Computed values

[HSE06 hybrid DFT] Ca₂Rh [I4/mmm, no. 139]: calculated energy band gap = 0.00 eV
[r2SCAN meta-GGA] MoIr₃Al₂ [P4/mmm, no. 123]: atomic volume = 13.9 A^3/atom
[DFT (PBEsol)] Cu₈Ga [I4/mmm, no. 139], +2% uniaxial strain along [001]: density of electronic states g(E) within roughly 0.2 eV on either side of the Fermi level = 0.319 states/eV per atom, ΔE vs. the undeformed cell = 0.959 meV per atom, tension-positive uniaxial stress = 1.418 GPa
[Stillinger-Weber (force field)] Hg₃Zn₃SeTe₅ [P3m1, no. 156]: G_VRH = 17.59 GPa, VRH-averaged elastic modulus E = 47.16 GPa, second-order elastic constant C11 = 71.56 GPa, second-order elastic constant C12 = 37.52 GPa, second-order elastic constant C13 = 35.86 GPa, second-order elastic constant C33 = 81.85 GPa
[PET-MAD-S 1.6+D3(BJ) (machine-learned potential)] C6H10Br2N2Pt [P21/c], at 4 GPa: atomic volume = 9.5 A^3/atom [observed: C6H10Br2N2Pt (P21/c) at ambient pressure: volume 12.18 Å³/atom (190 K, diffraction)]
[OFR2] CoPt₂Cu₂ [P-3m1, no. 164], -2.4% uniaxial strain along [0001]: magnetic moment = 0.44 Bohr magnetons per atom
[HSEsol] C₈H₁₀ [Pbca, no. 61], -4.5% biaxial strain in the (100) plane: calculated energy band gap = 6.87 eV
[rev-vdW-DF2] VPt2S2Se4 [P3m1], no spin: atomic volume = 19.9 A^3/atom
[r2SCAN meta-GGA] In₂B₂Al₃P₇ [R3m, no. 160]: E_form = -0.26 eV per atom
[PET-MAD-S 1.6 (machine-learned potential)] SrMg₂Au₂Pb₂ [R-3m, no. 166]: incompressibility = 42 GPa
[r2SCAN meta-GGA] UBi₂O₆ [P-3m1, no. 164], +1% biaxial strain in the (0001) plane (remark: without LO-TO splitting): maximum zone-center phonon frequency (no LO-TO splitting) = 644 1/cm
[PET-OMat-S (machine-learned potential)] Ge₇Si₄C₃ [R3m, no. 160]: min. optical phonon freq. at Γ (imag. as negative) = 44.79 1/cm
[SevenNet-0 (machine-learned potential)] LaYO₂Te [I4mm, no. 107]: G_VRH = 25.95 GPa, VRH-averaged elastic modulus E = 68.72 GPa, second-order elastic constant C11 = 129.7 GPa, second-order elastic constant C12 = 50.53 GPa, second-order elastic constant C13 = 37.23 GPa, second-order elastic constant C33 = 90.03 GPa
[DFT-LDA] cadmium metaniobate (CdNb₂O₆) [C2/m, no. 12]: calculated minimum vertical band gap = 3.051 eV
[r2SCAN meta-GGA] Hf₃CrN₄ [R-3m, no. 166]: atomic volume = 10.8 A^3/atom
[HSE06 hybrid DFT] MnPt3O6 [Cmmm] (remark: not the ground state): largest single-site spin moment (m_max) = 4.487 μ_B
[DFT (PBEsol)] LiAl2NbO6 [R3]: density = 4.383 g cm⁻³, mean nearest-neighbor separation = 1.896 Å, unit-cell edge length a = 4.967 Å, lattice parameter c = 13.29 Å, mean distance between the aluminum site and the 3 closest atoms = 1.878 Å
[r²SCAN+D3(BJ)] C₁₀H₁₅N₃O₈ [P1, no. 1]: atomic volume = 8.4 A^3/atom [observed: volume 8.78 Å³/atom (291 K, diffraction)]
[DFT (PBEsol)] Ta₂NbGa₂ [P4/mbm, no. 127] (remark: without LO-TO splitting): maximum zone-center phonon frequency (no LO-TO splitting) = 308 1/cm
[DFT (PBEsol)] CaCu₂GeSe₄ [I-4, no. 82]: E_form = -0.56 eV per atom
[r²SCAN+SOC] Ba₂UCuS₆ [Fm-3m, no. 225]: calculated energy band gap = 0.00 eV
[r2SCAN meta-GGA] Rb₂VSeCl₅ [I4mm, no. 107], on the lattice of Rb2NbSeCl5: calculated minimum vertical band gap = 0.939 eV
[SevenNet-0 (machine-learned potential)] BaCd₄GeSi₂ [P4/mmm, no. 123] (remark: without LO-TO splitting): maximum zone-center phonon frequency (no LO-TO splitting) = 353 1/cm
[r²SCAN+D3(BJ)] RbVOCl₄ [C2, no. 5] (remark: doubtful): harmonic average of the effective mass of holes over crystal directions = 4.395 m0
[PET-OMat-S (machine-learned potential)] Cr₄Cd₂CAs [P-3m1, no. 164] (remark: not the ground state; doubtful: it relaxed to a cell whose proportions differ from the given one's by over 8%): atomic volume = 15.0 A^3/atom
[SevenNet-l3i5 (machine-learned potential)] Sr₂InBiO₂Te₃ [Cm, no. 8]: min. optical phonon freq. at Γ (imag. as negative) = 36.78 1/cm
[DFT (PBE)] Zr₂Mn₃Sb₄ [P2/m, no. 10]: calculated k-mesh bandgap (can be wider than the actual bandgap, values under 0.1 eV given as 0) = 0.00 eV
[HSE06 hybrid DFT] C40 CrSi2 [P6222], -0.5% uniaxial strain along [0001]: calculated minimum vertical band gap = 1.458 eV [observed: unstrained CrSi2 (P6222): smallest direct gap 0.67 eV (optical absorption)]
[DFT (PBEsol)] CaAuGa [Pnma, no. 62], +3.6% shear strain between [001] and [100]: density of electronic states g(E) within roughly 0.4 eV on either side of the Fermi level = 0.482 states/eV per atom, ΔE vs. the undeformed cell = 1.822 meV per atom, tangential stress = 0.760 GPa
[MACE-MPA-0 (machine-learned potential)] CdHg₂ZnTe₄ [R3m, no. 160]: second-order elastic constant C44 = 12.04 GPa, νH = 0.327, vL (polycrystal) = 2.925 km/s, vt (polycrystal) = 1.483 km/s, Debye temperature ΘD from the average sound velocity = 151.1 K
[DFT (PBEsol)] β-silver gallate, +1% biaxial strain in the (100) plane, other dimensions held: reflectance (589 nm) = 15.64 %, index of refraction at 589 nm = 2.222, absorption index k at 589 nm = 0.393, index of refraction at 193 nm = 1.917, absorption index k at 193 nm = 0.720
[rigid-ion Morse (force field)] zinc metasilicate (ZnSiO₃) [Cmcm, no. 63]: min. optical phonon freq. at Γ (imag. as negative) = -84.26 1/cm